hcp Pb in No. 194 | rev-vdW-DF2 | average volume per atom: 31 Å3/atom [experimental value: volume 29.31 Å³/atom (diffraction)]
Pb4Se3S in No. 221 | DFT-PBE | shear modulus (VRH average): 27.06 GPa | Young's modulus E in the Hill approximation: 68.24 GPa | excess enthalpy over a mechanical mixture of Fm-3m PbSe and Fm-3m PbS: 9.261 meV/atom | VRH Poisson's ratio: 0.261 | polycrystalline longitudinal sound velocity: 3.286 km/s | polycrystalline transverse sound velocity: 1.868 km/s
B1 LiCl | DFT-PBEsol | unit cell dimension a: 5.064 Å | density ρ: 2.169 g/cm^3 | mean nearest-neighbour distance: 2.532 Å | separation of the closest pair of atoms: 2.532 Å [experimental value: a = 5.14 Å (cubic, 298 K, asymmetric X-ray film method), density 2.07 g/cm³ (theoretical density)]
HfSeTe in No. 156 | rev-vdW-DF2 | average volume per atom: 28 Å3/atom
Ga2S3 in Imm2, (110) surface, 13.7 Å film | DFT-r2SCAN (remark: doubtful: it includes the strain energy of another functional's geometry) | surface energy σ: 0.5 J m-2
orthorhombic IrSi | DFT-PBEsol | formation energy per atom: -0.7 eV per atom [experimental value: formation enthalpy -129 kJ/mol]
Au5Sn in R32 | DFT (LDA) (remark: doubtful) | mean density of states in a window of roughly ±0.4 eV centred on E_F: 0.273 states/eV per atom
tantalum niobium vanadium nitride (TaNb2V3N6) in No. 174 | PET-MAD-S 1.6 (machine-learned potential) | formation energy per atom: -1.2 eV per atom
Ti4SiPd(11-20) slab in No. 187, 9.0 Å film | PW91 | surface energy σ: 2.0 J m-2
indium gallium aluminum oxide (In2GaAlO6) in No. 146, Cd-for-In substitution (Cd_In) (site 2 of 2), 1 in 8 | DFT-PBEsol | max. atomic spin moment m_s: 0.093 μ_B
graphite (C) in No. 194, neutral native C interstitial (C_i), 48-atom cell, from the pure elements | SCC-DFTB+LJ (tight binding) (remark: doubtful: it includes the strain energy of another functional's geometry) | E_f: 8.2 eV
barium aluminum silicide (Ba3Al2Si2) in No. 71, neutral Al-on-Si antisite defect (Al_Si), 35-atom cell, from the pure elements | DFT-PBEsol | E_f: 1.0 eV
thallium indium aluminum bromide (TlInAl2Br8) in No. 2, 2D form, 2 layers | HSE06@PBE | VBM depth below vacuum: 6.7 eV
HfCo2 intermetallic in No. 227, neutral Hf-site vacancy (V_Hf), 24-atom cell | DFT-PBEsol | average outward relaxation of the first-neighbor shell around the defect: -0.041 Å | max. displacement of host atoms: 0.425 Å
Zn2AsI in No. 156 | DFT-PBEsol | elastic stiffness constant C33: 34.93 GPa | elastic stiffness constant C44: 4.56 GPa
niobium molybdenum nitride (NbMoN2) in No. 25, C-for-N substitution (C_N) (next to 2 Mo and 4 Nb), 12.5% C | PW91 | mean density of states in a window of roughly ±0.4 eV centred on E_F: 0.330 states/eV per atom
NaCl-type MgSe, neutral native Mg interstitial (Mg_i), 32-atom cell | DFT-PBEsol | max. displacement of host atoms: 0.441 Å
magnesium zinc oxide (Mg2ZnO3) in No. 164 | DFT-HSE06 | calculated lowest direct bandgap: 5.014 eV
AgCuAl3 intermetallic in No. 156, (11-20) surface, 4.2 Å film | DFT-PBEsol | calculated band-gap energy: 0.0 eV
zirconium nitride (ZrN) in No. 139, C-for-N substitution (C_N), under -3% of biaxial strain in the (001) plane, 12.5% C | DFT-PBE | unit cell dimension a: 3.153 Å | cell length c: 4.679 Å | average distance from the impurity site to the 6 nearest atoms: 2.250 Å | relative change in mean atomic volume: 0.466 %
ScSbSeTe2 in R3m, sheet, 3 layers | r2SCAN+D3(BJ) (remark: doubtful) | work function: 4.0 eV
MgZnO2 in R-3m, (10-10) surface, 5.3 Å film | PBE+D3(BJ) | calculated band-gap energy: 1.0 eV [experimental value: Mg0.5Zn0.5O (alloy): band gap 4.5 eV (film, metastable solid solution)]
NbWS4 in Cm, sheet, 2 layers | PBE+D3(BJ) | work function: 5.9 eV
GaBi, (110) film, about 9 Å thick, with P for the outermost Bi | DFT-PBE (remark: doubtful) | mean density of states in a window of roughly ±0.2 eV centred on E_F: 0.098 states/eV per atom